crystal	space group	case	theory	remark	result	measured
Ga₅Ba₅Sb	P6̄m2	(202̄1) surface plane	r2SCAN	-	surface energy 0.62 J m-2	-
Ni-diopside (NiCaSi₂O₆)	-	-	r2SCAN+U+rVV10	-	formation energy per atom -2.88 eV per atom	-
VScO₃	Ibca	gap: HSE06, wavelength: 589, thickness: 500	r2SCAN+U with independent particles and HSE06's gap, at long wavelengths	-	n(0) (IPA) 2.09; zero-frequency birefringence at the independent-particle level 0.052	-
Ca₃SbBO₃	P6₃/mmc	-	HSE06	-	calculated E_g^dir 3.22 eV	-
Ta2Ga	I4/mcm	(312) surface	r2SCAN	-	vacuum work function 4.34 eV	-
actinium nitride	P6₃mc	-	r2SCAN	-	ρ 8.02 g cm⁻³; decomposition energy (negative if stable) -173 meV per atom; crystal binding energy relative to isolated atoms 5.45 eV per atom	-
cementite (iron carbide)	Pnma	-	r2SCAN	-	formation energy per atom 0.16 eV per atom	formation enthalpy = 21 kJ/mol, or 0.0544 eV/atom (cementite)
Y₆Te₅Se	C2/m	(101̄) surface plane	r2SCAN	-	r2SCAN molecular adsorption energy of H₂ -0.17 eV	-
CdMg₂Te₃	Cc	neutral V_Mg defect, in the magnesium-rich limit	r2SCAN+rVV10	-	formation energy E_f 4.29 eV	-
ordered Mg₁.₅Cd₀.₅Au	P3̄m1	-	r2SCAN	-	ρ 8.65 g cm⁻³; decomposition energy (negative if stable) -4 meV per atom; crystal binding energy relative to isolated atoms 2.64 eV per atom; total density of states (TDOS) at E_F 0.26 per eV per atom	-
Pd₂Te	Pnma	Neᵢ defect	r2SCAN	-	volume change on inserting one Ne atom 16.3 Å³; change in the cell's net magnetic moment due to a single neon interstitial 0.00 μ_B	-
NbKS₂	P6₃/mmc	-	r2SCAN	-	calculated band-gap energy 0.99 eV	-
Ga₄In₂O₉	P3̄c1	-	the study of doping limits (r2SCAN, against HSE06's band edges)	-	n-type doping limit below the conduction band minimum -0.87 eV; p-type dopability limit above the valence band edge 1.29 eV	-
Pt₆PdSc	P4/mmm	-	r2SCAN	-	formation energy per atom -0.58 eV per atom	-
beta-Al₃Dy	R3̄m	(0001) surface plane	r2SCAN	-	surface energy 1.38 J m-2	-
wurtzite manganese(II) oxide	P6₃mc	-	r2SCAN+U	-	largest local moment 4.01 μ_B; saturation magnetic polarisation J_s 0.00 T; ferromagnetic stabilization energy relative to the lowest competing magnetic order -139 meV per magnetic atom	MnO (Fm-3m): ordered moment = 4.79 μB (for Mn)
Li2Ba5W3O15	P63mc	-	r2SCAN	-	shear modulus G 55 GPa; tensile modulus 140 GPa	-
ordered GeTe₀.₇₅Se₀.₂₅	R3m	-	r2SCAN+rVV10	-	bulk elastic modulus 38 GPa	-
Tm₄S₃	R3̄m	-	r2SCAN	4f levels left out	calculated band-gap energy 0.00 eV	-
SnCu₃	P6₃/mmc	dilute Mg solute	r2SCAN	-	E_sol(Mg_Cu) 0.01 eV; heat of solution of magnesium on the copper sublattice at the solubility limit 0.71 eV; misfit volume of substitutional magnesium on the copper sublattice 7.2 Å³; Mg–vacancy binding energy for Mg on the Cu site 0.34 eV	-
B32 ZnLi	-	(110) surface plane	RPBE	-	RPBE molecular adsorption energy of N₂ -0.08 eV	-
Ba2ZnWO6	Fm-3m	-	HSE06 with spin-orbit coupling where it matters, over all directions	-	conduction-band effective mass 1.59 m0	-
B2 ScRu	Pm-3m	(110) surface	r2SCAN+rVV10	-	surface energy 2.30 J m-2	-
PdNiSb₆	C2/m	(101̄) surface plane, NSP calculation	r2SCAN+rVV10	-	vacuum work function 4.65 eV	-
AgPtPS2	Cmc21	-	r2SCAN+rVV10	-	total magnetic moment per atom 0.00 μ_B/atom	-
ordered W₀.₁₂₅Mo₀.₈₇₅	P4/mmm	(100) surface plane	the study of adsorption in HSE06+D4 (starting from r2SCAN's structures)	on one of two sides that nearly tie	ΔE_ads of H (HSE06-D4) -1.032 eV	-
ordered CdSe₀.₂₅S₀.₇₅	Pmn2₁	anion: S	r2SCAN+rVV10	-	ΔE_rxn for hydrolytic decomposition yielding H₂S 0.49 eV per H₂O	-
Zr3Ag4Zn2	Cccm	-	r2SCAN	-	shear modulus G 53 GPa; tensile modulus 137 GPa	-
AlCo₂Gd₂C	Immm	-	r2SCAN	-	formation energy per atom -0.34 eV per atom	-
petzite (AuAg₃Te₂)	-	-	r2SCAN+rVV10	-	bulk elastic modulus 53 GPa	bulk modulus = 52 GPa (cubic petzite, powder, high-pressure XRD)
gallium germanium telluride	R3̄m	(0001) surface plane	HSE06, as a correction to r2SCAN+rVV10	-	ionisation energy calculated with HSE06 4.53 eV; electron affinity χ of the lowest-energy surface calculated with HSE06 3.85 eV	-
InCo₂Y₆	Immm	-	r2SCAN+rVV10	-	bulk elastic modulus 55 GPa	-